At the Boltzmann equation in r2SCAN+rVV10, with S's mass set to 127.6 level, zinc-blende magnesium sulfide (temperature: 300, mass of: S, mass: 127.6) shows a share of the lattice thermal conductivity that is tunnelling between modes at 300 K by the Boltzmann equation in r2SCAN, with one element's mass changed of 0.34 %, a share of the heat-carrying phonons' scattering that is by four-phonon collisions at 300 K by the Boltzmann equation in r2SCAN, with one element's mass changed of 15.0 %, a free path beyond which half of the heat is carried at 300 K by the Boltzmann equation in r2SCAN, with one element's mass changed of 82.2 nm, a lattice thermal conductivity along a at 300 K by the Boltzmann equation in r2SCAN, with one element's mass changed of 34.17 W/(m K), a lattice thermal conductivity along b at 300 K by the Boltzmann equation in r2SCAN, with one element's mass changed of 34.17 W/(m K) and a lattice thermal conductivity along c at 300 K by the Boltzmann equation in r2SCAN, with one element's mass changed of 34.17 W/(m K).

According to r2SCAN+D4, Sc4Ir3 [R-3m] has a bulk modulus of 140 GPa.

According to r2SCAN+rVV10, OsSbTe [#14] has a lattice thermal conductivity along a at 300 K by the Boltzmann equation in r2SCAN of 21.75 W/(m K), a lattice thermal conductivity along b at 300 K by the Boltzmann equation in r2SCAN of 22.22 W/(m K), a lattice thermal conductivity along c at 300 K by the Boltzmann equation in r2SCAN of 23.54 W/(m K), a free path beyond which half of the heat is carried at 300 K by the Boltzmann equation in r2SCAN of 98.3 nm, a mean lattice thermal conductivity with one isotope of each element at 300 K by the Boltzmann equation in r2SCAN of 23.46 W/(m K) and a share of the heat-carrying phonons' scattering that is by four-phonon collisions at 300 K by the Boltzmann equation in r2SCAN of 3.4 %.

According to HSE06, K<sub>2</sub>AlHF<sub>4</sub> [#123] has a net magnetic moment of 0.00 μB/atom.

According to r2SCAN+rVV10, LaNbSi [#129] has a formation energy of -0.61 eV/atom.

At the derived from AMSET without the carriers' screening of phonons (r2SCAN's bands fitted to HSE06's, with spin-orbit coupling), and from the phonons' Boltzmann equation (r2SCAN+rVV10) level, Be<sub>4</sub>Te<sub>3</sub>Se [#121] (temperature: 300) shows a peak figure of merit with electrons at 900 K for the lattice scaled from 300 K of 0.205.

At the r²SCAN level, iron orthogermanate (Fe<sub>2</sub>GeO<sub>4</sub>) [#227] shows a formation energy of -1.55 eV/atom.

At the r2SCAN+rVV10 level, HfSe3 [P21/m] shows a density of 7.30 g/cm³, an energy above competing phases of -14 meV/atom and a cohesive energy of 4.87 eV/atom.

At the MPB, on r2SCAN with the gap of HSE06 level, SrLaMgTaO6 [P21] shows a shortest wavelength at which a waveguide's dispersion is anomalous of 567 nm.

According to r²SCAN, Hf<sub>3</sub>C<sub>2</sub>N [#71] has a width of the hyperbolic range of photon energy of 0.00 eV, a chroma C* of 5, a lightness L* of 57.5, a redness a* of 3, a yellowness b* of -4 and a least plasma energy over polarisations of 5.60 eV.

According to r2SCAN+U, Ba<sub>2</sub>VSi<sub>2</sub>O<sub>8</sub> [#100] has a shear modulus of 44 GPa and a Young's modulus of 114 GPa.

According to r2SCAN+U, LiV4O5F7 [P1] has a shear modulus of 55 GPa and a Young's modulus of 127 GPa.

According to r²SCAN, Zr3SnO [Cmcm] has a volume of 18.2 Å³/atom.

According to r2SCAN+rVV10, Y<sub>5</sub>Hg<sub>2</sub>Te<sub>2</sub> [#64] has a density of 7.37 g/cm³, an energy above competing phases of -16 meV/atom, a cohesive energy of 4.16 eV/atom and a states at Fermi level of 0.42 per eV per atom.

According to r²SCAN, Ho<sub>2</sub>Al<sub>2</sub>Ge<sub>3</sub>(10-1) surface [#12] has a surface energy of 0.80 J/m2.

According to r²SCAN, Ca2Rh3In [R-3m] has a volume of 19.1 Å³/atom.

At the r2SCAN+rVV10 level, Hg<sub>2</sub>Zn<sub>2</sub>Te<sub>3</sub>S [#5] shows a calculated band gap of 0.51 eV.

According to r²SCAN, Ca<sub>5</sub>Al<sub>2</sub> [#72] has a density of 1.89 g/cm³, an energy above competing phases of 24 meV/atom, a cohesive energy of 2.68 eV/atom and a states at Fermi level of 0.34 per eV per atom.

At the r²SCAN level, zincospiroffite (Zn<sub>2</sub>Te<sub>3</sub>O<sub>8</sub>) shows a lattice thermal conductivity along a at 300 K by the Boltzmann equation in r2SCAN of 1.93 W/(m K), a lattice thermal conductivity along b at 300 K by the Boltzmann equation in r2SCAN of 1.65 W/(m K), a lattice thermal conductivity along c at 300 K by the Boltzmann equation in r2SCAN of 1.98 W/(m K), a free path beyond which half of the heat is carried at 300 K by the Boltzmann equation in r2SCAN of 12.3 nm, a mean lattice thermal conductivity with one isotope of each element at 300 K by the Boltzmann equation in r2SCAN of 1.81 W/(m K) and a share of the heat-carrying phonons' scattering that is by four-phonon collisions at 300 K by the Boltzmann equation in r2SCAN of 16.0 %.

At the r2SCAN+rVV10 level, Mg<sub>2</sub>HgCdSe<sub>4</sub> [#82] shows a shear modulus of 15 GPa and a Young's modulus of 42 GPa.

According to r²SCAN, GdPd<sub>2</sub>O<sub>4</sub>(112) surface [#88] has a surface energy of 1.60 J/m2.

At the HSE06 level, beta-gallium oxyhydroxide [#31] shows a volume of 7.9 Å³/atom. As measured, GaO(OH) (Pnma) has a volume of 8.21 Å³/atom (303 K, diffraction).

According to a photodiode's simulation (drift-diffusion, with HSE06's gap and AMSET on r2SCAN's bands), rock-salt sodium chloride [#225] has a quantum efficiency at 213 nm of 0.00 %.

According to r2SCAN+rVV10, LiZn<sub>2</sub>InTe<sub>4</sub> [#121] has a lattice thermal conductivity in its best direction at 300 K by the Boltzmann equation in r2SCAN of 7.14 W/(m K).

According to r²SCAN, Bi<sub>2</sub>In<sub>4</sub>O<sub>9</sub> [#55] has a density of 7.29 g/cm³, an energy above competing phases of 68 meV/atom and a cohesive energy of 4.24 eV/atom.

According to HSE06, thorium oxysulfide (ThOS) [#129] has a calculated band gap of 2.05 eV. Experiment gives it an optical gap of 2.22 eV (at an unstated temperature, by optical absorption, on a single crystal).

According to r²SCAN, orthorhombic lanthanum lutetium oxide(100) surface has an ionization energy of 5.46 eV.

At the r2SCAN+D4 level, YbS<sub>2</sub> [#70] (remark: the magnetic order is undecided) shows a largest atomic moment of 0.44 μB, a magnetisation of 0.09 T, a size of the spin polarisation at Fermi level of 92 % and a lead of parallel spins over the best other order of 4 meV per magnetic atom.

At the G0W0@r2SCAN level, wurtzite cadmium sulfide shows an electrons' onset of fast impact ionisation by G0W0 of 8.1 eV, a calculated band gap by G0W0, as the ionisation rates use it of 2.43 eV, a holes' onset of fast impact ionisation by G0W0 of 12.2 eV and a lifetime of electrons 15 eV above the conduction bottom by G0W0 of 0.69 fs. In experiments on it, the band gap is 2.42 eV.

According to r2SCAN+U, rock-salt manganese(II) oxide has a volume of 10.9 Å³/atom. Measurements on it find a volume of 10.96 Å³/atom (diffraction).

According to G0W0@r2SCAN (with r2SCAN's spin-orbit coupling added), Mg2InSbN4 [Pc] has a calculated least direct gap by G0W0 with spin-orbit coupling of 2.62 eV and a calculated excess of the least direct gap over the band gap by G0W0 with spin-orbit coupling of 0.00 eV.

At the HSE06 level, lithium lanthanum selenide (LiLaSe₂) [R3̄m] shows a net magnetic moment of 0.00 μB/atom.